Within PBEsol, MoZnSb (molybdenum zinc antimonide) [I4mm] is found to have a bulk elastic modulus of 149 GPa. LuBiV₂O₈ (lutetium bismuth vanadium oxide) [I4̄m2] was studied in PET-OMAD-S (machine-learned potential), where its bulk elastic modulus equals 123 GPa. Ag2 K1 Rb1 Te4 Zr1 [P2] was studied in PBEsol, where its bulk elastic modulus equals 22 GPa. Within r2SCAN, titanium(III) nitride [P6₃/mmc] is found to have a bulk elastic modulus of 238 GPa. Experimentally, TiN (Fm-3m) has a bulk modulus of 282 GPa (powder, radial X-ray diffraction in a diamond-anvil cell at 54.7 degrees). Within SevenNet-0 (machine-learned potential), ordered MgScMo₀.₅W₀.₅O₄ [C2/m] (remark: not the ground state; doubtful: it relaxed to a cell whose proportions differ from the given one's by over 8%) is found to have a bulk elastic modulus of 114 GPa. Within PET-MAD-S 1.6 (machine-learned potential), Ir₇Sn intermetallic [Fm3̄m] is found to have a bulk elastic modulus of 280 GPa. As6 Cd2 Ge3 Mg1 [C2] was studied in PET-OMat-S (machine-learned potential), where its bulk elastic modulus equals 49 GPa. Within PET-OMat-S (machine-learned potential), ordered Y₃ZnAl₁.₅In₀.₅ [I4mm] is found to have a bulk elastic modulus of 61 GPa. Within PBEsol, Zr₄PtGe (zirconium platinum germanide) [I422] is found to have a bulk elastic modulus of 136 GPa. Within PBEsol, ordered Sc₀.₃₇₅In₀.₃₇₅Ga₀.₂₅N [P2/m] is found to have a bulk elastic modulus of 199 GPa. Within PET-OMat-S (machine-learned potential), InGaAlN₃ (indium gallium aluminum nitride) [P3m1] is found to have a bulk elastic modulus of 153 GPa. Ge1 Mo1 Si1 [Cmmm] was studied in HSE06, where its bulk elastic modulus equals 208 GPa. Within PBEsol, YHfPt₄Al₂ intermetallic [P6̄m2] is found to have a bulk elastic modulus of 164 GPa. ordered Ge₀.₅Sn₀.₅Pb₂C₂ [I4̄] was studied in PET-OMAD-S (machine-learned potential), where its bulk elastic modulus equals 82 GPa. Within PBEsol, ordered Cs₀.₂₅Rb₀.₇₅CaAs₀.₅Sb₀.₅ [I4mm] is found to have a bulk elastic modulus of 20 GPa. HgIn4P4S [R3m] was studied in SevenNet-0+D3(BJ) (machine-learned potential), where its bulk elastic modulus equals 60 GPa.